Calculated properties

* ZrSnTe₄ [P2/m], +3% [001] uniaxial strain: PBE+D3(BJ) lattice constant a 6.259 Å, b 3.897 Å, length of lattice vector c 7.571 Å, calculated density 6.478 g cm⁻³, average nearest-neighbor distance ⟨dNN⟩ 2.911 Å, minimum first-shell distance around Te 2.888 Å
* GeSiO₄ [C2]: rSCAN (remark: doubtful) direction-averaged hole mass mh (harmonic mean) 4.375 m_e
* NiAl [Amm2], initial structure: Pm: DFT-PBE volume 12.5 Å³ per atom; vs measured: NiAl (Pm-3m): volume 11.96 Å³/atom (diffraction)
* Co₂HfGa₂ [I4/mmm]: DFT-PBEsol N(E) within ~0.2 eV of EF 0.529 states/eV per atom
* MnFeTi₄O₈ [F4̄3m], under biaxial strain of -1% in the (001) plane: SevenNet-0 (machine-learned potential) volume 11.3 Å³ per atom
* HfNiAl₂ [I4/mmm], under 4.5 GPa pressure: DFT-PBEsol N(E) within ~0.2 eV of EF 0.625 states/eV per atom
* MgAlSe₂I [P2/m]: PBE+D3(BJ) formation enthalpy -0.76 eV per atom
* LiCuIBr [R3m]: DFT-PBE (remark: doubtful) low-frequency dielectric constant 7.5
* CoCuMo₂ [P4/mmm]: DFT-PBEsol N(E) within ~0.2 eV of EF 1.000 states/eV per atom, mean Fermi velocity ⟨vF⟩ 3.499 10⁵ m/s, Drude ħω_p (c-axis component) 4.337 eV, direction-averaged ρλ 6.399 10⁻¹⁶ Ω m², product of resistivity and electron mean free path in the ab plane 5.277 10⁻¹⁶ Ω m², (ρλ)_c 11.13 10⁻¹⁶ Ω m²
* CdZnS2 [P3m1], +1% biaxial strain in the (0001) plane: PET-OMat-S (machine-learned potential) volume 23.4 Å³ per atom
* Cs₃La₃Si₂Cl₄ [Cc]: PET-OMat-S+D3(BJ) (machine-learned potential) Voigt–Reuss–Hill shear modulus 7.31 GPa, Young's modulus E in the Hill approximation 19.59 GPa
* YGaAlN₃ [P2₁], +1.6% [010] uniaxial strain: DFT-PBE average electron effective mass 0.78 m_e
* MoVS2Se2 [P3m1]: DFT (LDA) calculated Eg 0.00 eV
* PtNiGe [I4̄m2], under biaxial strain of -2.25% in the (001) plane: DFT-PBEsol N(E) within ~0.2 eV of EF 0.366 states/eV per atom, mean Fermi velocity ⟨vF⟩ 7.951 10⁵ m/s
* Bi₂RuFeO₆ [R3]: DFT-r2SCAN N(E) within ~0.2 eV of EF 0.595 states/eV per atom, DOS spin polarization near EF 8.95 %, largest atomic spin magnetic moment 3.934 μ_B
* Cs₂Ag₂TiTe₄ [P4₂/mcm]: PET-MAD-S 1.6 (machine-learned potential) minimum optical phonon frequency ω_min at the Γ point (imaginary modes negative) 25.30 cm⁻¹